Crystal	Symmetry	Case	measured	Method	Remark	Result
La3Te4	I-43d	-	-	optPBE-vdW	-	density of states within about 0.4 eV of the Fermi energy 0.931 states/eV per atom
GaZr2Y	-	film, in (110) orientation,, about 8 Å thick (on the ordered crystal's own axes)	-	PBEsol	-	density of states within about 0.2 eV of the Fermi energy 1.188 states/eV per atom
Ga4PAsSb2	R3m	As_Ga^{0} (next to 3 P and 1 Sb), 32-atom cell	-	r2SCAN	-	density of states within about 0.4 eV of the Fermi energy 0.056 states/eV per atom
Zr3MgN	Pmmm	S_N, 1 in 6	-	r2SCAN	-	density of states within about 0.4 eV of the Fermi energy 0.609 states/eV per atom
hexagonal WN	P-6m2	Mg_W, 1 in 18	-	MS1	doubtful: it includes the strain energy of another functional's geometry	substitutional energy -3.48 eV
ZnNdAsO	P4/nmm	-	-	PBEsol+U	-	maximum site-projected spin moment 2.852 μB
SnCo2La5	Fmmm	-	-	HSE12s	-	density of states within about 0.4 eV of the Fermi energy 0.819 states/eV per atom
(010) BiCuSrSe3 surface	P21/m	4.1 Å film	-	HSE06	-	computed smallest direct gap 2.336 eV
In2GaTe3	C2/m	-	-	r2SCAN	-	shortest nearest-neighbor distance 2.992 Å
Ta2BSe2	R-3m	2D sheet, 2 layers	-	HSE06+D3(BJ)	-	density of states within about 0.2 eV of the Fermi energy 0.257 states/eV per atom
α-TeO2	-	Ir_Te, 1 in 8	-	r2SCAN+rVV10	doubtful: it includes the strain energy of another functional's geometry	substitutional energy 2.82 eV
CuNbO3	P-1	(010) surface, 4.5 Å film	-	r2SCAN+D3(BJ)-ATM	-	surface energy γ 0.79 J/m²
CaPtAl4	Cmcm	-	-	MS0	-	computed bandgap 0.00 eV
TiNiCu2	P4/nmm	(101) surface, 8.8 Å film	-	HSE06	doubtful: it includes the strain energy of another functional's geometry	surface energy γ 2.29 J/m²
(11-20) HgSbP surface	P3m1	5.8 Å film	-	N12-SX	doubtful: this k-mesh is coarse for a metal	ionization energy 4.60 eV
MoTaS2Te2	-	2D sheet	-	PBEsol	-	density of states within about 0.4 eV of the Fermi energy 0.672 states/eV per atom
(100) Ni3Co surface	Imm2	7.3 Å film	-	HSE06	-	computed bandgap 0.00 eV
Ba2CaTaO6	C2/m	-	-	SevenNet-l3i5 (machine-learned potential)	without LO-TO splitting	highest optical phonon frequency at Γ 726 1/cm
Sb2SSeTe	Cm	2D sheet, 1 layer	-	HSE06+D3	doubtful	CBM depth below vacuum 4.79 eV
TaZrO4	P-1	Nb_Zr, 1 in 6	-	BEEF-vdW	-	density of states within about 0.4 eV of the Fermi energy 0.262 states/eV per atom
(100) ZnP2 surface	Pna21	9.2 Å film	bulk ZnP2 (P41212): smallest direct gap = 2.46 eV (optical spectra)	PBEsol	-	computed smallest direct gap 1.601 eV
InMgCa	P-62m	-	-	r2SCAN-L	doubtful	density of states within about 0.2 eV of the Fermi energy 0.566 states/eV per atom
(001) ZrCr2S4 surface	C2/m	5.4 Å film	-	r2SCAN	doubtful: it includes the strain energy of another functional's geometry	surface energy γ 0.62 J/m²
NaBaScSi2O7	P21/m	N substituting for O (site 1 of 5), 1 in 14	-	r2SCAN+D3(BJ)-ATM	-	computed widest band gap in the vicinity of the Fermi level 3.446 eV; computed E_LUMO − E_HOMO 1.849 eV